Q: What does PET-OMat-S (machine-learned potential) give for orthorhombic FeB (iron monoboride) in Pnma (fixed VB cell)?
A: The lowest optical-branch frequency at the BZ center (negative for an imaginary mode) is 139.0 1/cm.

Task: estimate the BEEF-vdW result for hexagonal Cd₃Ag₃Al₂ in P6̄2m.
Answer: calculated band gap 0.00 eV

Task: estimate the GGA-PBEsol result for CdO in P3m1 (remark: without LO-TO splitting).
Answer: highest optical phonon frequency at Γ 447 1/cm
As measured, CdO (rocksalt, Fm-3m) has a highest zone-centre phonon of 262 cm⁻¹ (infrared measurements).

Task: estimate the r²SCAN result for orthorhombic Nb₃Ru in Immm.
Answer: bulk resistivity at room temperature 10.1 μΩ-cm

Q: What does r²SCAN give for trigonal In₄Ga₂P₃As₃ in P3m1 (P = 1 GPa) (remark: without LO-TO splitting)?
A: The highest optical phonon frequency at Γ is 370 1/cm.

Q: What does r²SCAN give for Ga3AlPSb3 in Cm?
A: The lowest optical-branch frequency at the BZ center (negative for an imaginary mode) is 51.84 1/cm.

Q: What does r²SCAN give for monoclinic LuNbO₄ (lutetium orthoniobate) in C2/m (remark: without LO-TO splitting)?
A: The highest optical phonon frequency at Γ is 859 1/cm.

Q: What does HISS give for orthorhombic Cd₄S₃Se in Pmm2?
A: The calculated minimum direct band gap is 2.271 eV.

Q: What does MACE-MPA-0+D3(BJ) (machine-learned potential) give for 1T-hafnium(IV) sulfide (ε = +3% along [11̄00], all other strain components zero)?
A: The strain-induced change in total energy is 8.939 meV per atom and the axial stress under uniaxial loading (tensile positive) is 4.279 GPa.

Q: What does HSE give for trigonal SrMoF₆ in P312 (+0.8% biaxial strain parallel to (112̄0))?
A: The maximum spin magnetic moment on a single atom is 1.287 μ_B, the strain-induced change in total energy is 0.280 meV per atom and the mean in-plane stress σ∥ (positive = tensile) is 0.335 GPa.

Q: What does HSE give for Hf3SnO8 in P2 (remark: doubtful: it includes the strain energy of another functional's geometry)?
A: The excess enthalpy over a mechanical mixture of Pbcn SnO₂ and Pbcn HfO₂ is 9.510 meV per atom.

Q: What does WC give for cubic LiTiRhPb in F4̄3m?
A: The calculated minimum direct band gap is 1.354 eV.

Task: estimate the GGA-PBEsol result for In4Ga2NPSb4 in Pmm2 (remark: doubtful: the cell and its end members may not have kept one structure).
Answer: excess enthalpy over a mechanical mixture of Pmm2 In₆NPSb₄ and Pmm2 Ga₆NPSb₄ 45.58 meV per atom

Q: What does GGA-PBEsol give for monoclinic Mg₆Ga₃Si₂Ge in C2 (-0.8% biaxial strain parallel to (001))?
A: The density of states within about 0.4 eV of the Fermi energy is 0.228 states/eV per atom, the strain-induced change in total energy is 1.027 meV per atom and the mean in-plane stress σ∥ (positive = tensile) is -1.109 GPa.

Q: What does optB88-vdW give for clausthalite (lead monoselenide)?
A: The mean atomic volume is 29.8 Å³/atom.
When PbSe (Fm-3m) is measured, the volume is 28.45 Å³/atom (120 K, diffraction).

Task: estimate the HSE result for rhombohedral BeZnSe₂ in R3m (uniaxial strain ε = +2% along [0001]).
Answer: calculated minimum direct band gap 3.233 eV

Task: estimate the r2SCAN-L result for cubic TiMnCoSn in F4̄3m.
Answer: mean atomic volume 13.8 Å³/atom

Task: estimate the G0W0+BSE result for orthorhombic Cs₂Rb₂AuI₃ in Cmmm.
Answer: Eb (lowest direct exciton) 1.579 eV, EX (lowest bright state) 4.298 eV and index of refraction at 589 nm (excitons included) 1.837

Q: What does BLYP+SOC give for tetragonal LuScTi₄Co₆ in I4/mmm?
A: The calculated band gap is 0.00 eV.

Task: estimate the GGA-PBEsol result for cubic Cu₅Al in F4̄3m.
Answer: lowest optical-branch frequency at the BZ center (negative for an imaginary mode) -25.22 1/cm

Task: estimate the HSE result for monoclinic SnGe₄O₉ in C2.
Answer: calculated band gap 4.72 eV

Task: estimate the evGW@r2SCAN result for monoclinic K₂CdPbO₄ in P2/m.
Answer: calculated minimum direct band gap 2.684 eV

Task: estimate the r2SCAN+rVV10 result for orthorhombic germanium(II) sulfide in Pnma (uniaxial strain ε = -0.8% along [001]).
Answer: strain-induced change in total energy 0.118 meV per atom and axial stress under uniaxial loading (tensile positive) -0.222 GPa

Task: estimate the HSE result for Cd3Zn2Se4Te in Cm (at 4 GPa).
Answer: calculated band gap 1.71 eV